CuNaSe [P4/nmm], uniaxially strained by +2% along [110] / CHGNet 0.3.0 (machine-learned potential) / mean atomic volume: 19.3 Å³/atom; vs observed: unstrained CuNaSe (P4/nmm): volume = 19.11 Å³/atom (diffraction)
MnO4V [Cmmm] / DFT (PBEsol) (remark: doubtful) / mean atomic volume: 9.4 Å³/atom
AlB3P4 [Imm2] / PBE+D3(BJ) / mean atomic volume: 16.8 Å³/atom
AlInN2 [Pmc21] / PET-OMAD-S+D3(BJ) (machine-learned potential) / mean atomic volume: 12.5 Å³/atom